DFT results

[DFT (PBEsol)] tetragonal B₃As₂Sb (I4̄m2): atomic volume = 15.0 Å3/atom
[revPBE0+SOC] Mg5S3SeTe (Imm2): theoretical bandgap = 3.24 eV
[rVV10] orthorhombic mercury(II) telluride (Pnma): atomic volume = 34.4 Å3/atom [measured: HgTe (F-43m): volume = 33.70 Å³/atom (diffraction)]
[optPBE-vdW] cubic KLiTa₂O₆ (Fm3̄m): θD^el = 592.5 K
[evGW0@r²SCAN] rhombohedral LiFeF₆ (R3̄), +3.6% shear strain between [0001] and [11-20]: theoretical bandgap = 6.46 eV
[r2SCAN meta-GGA] trigonal Ga₃SbN₃As (P3m1): D_calc = 5.863 g/cc, mean nearest-neighbor separation = 2.033 Å, cell parameter a = 3.272 Å, cell length c = 13.68 Å, ⟨dNN⟩ (Sb site, 3-fold coordination) = 2.235 Å
[r2SCAN meta-GGA] cubic MgPdCuGa (F4̄3m), on the lattice of MgPdCuSi: density of states within about 0.2 eV of the Fermi energy = 0.276 states/eV per atom, mean carrier speed at the Fermi energy = 11.56 10⁵ m/s
[DFT (PBEsol)] monoclinic Ca₄Si₂Se₇S (Pm), +1.6% biaxial strain in the (100) plane, other dimensions held (remark: without LO-TO splitting): highest-frequency Γ mode without LO–TO splitting = 468 cm^-1
[r2SCAN meta-GGA] Ti2ZnIn (P4/mmm): minimum optical phonon frequency ω_min at the Γ point (imaginary modes negative) = 143.5 cm^-1
[r2SCAN meta-GGA] monoclinic Y₂AlInO₆ (P2₁/c): formation energy = -3.21 eV/atom
[DFT-LDA] tetragonal YNb₂Ru₃ (P4/mmm) (remark: doubtful: it includes the strain energy of another functional's geometry): formation energy = -0.27 eV/atom
[r2SCAN meta-GGA] trigonal Hf₂TiGeC₄ (P3m1): formation energy = -0.22 eV/atom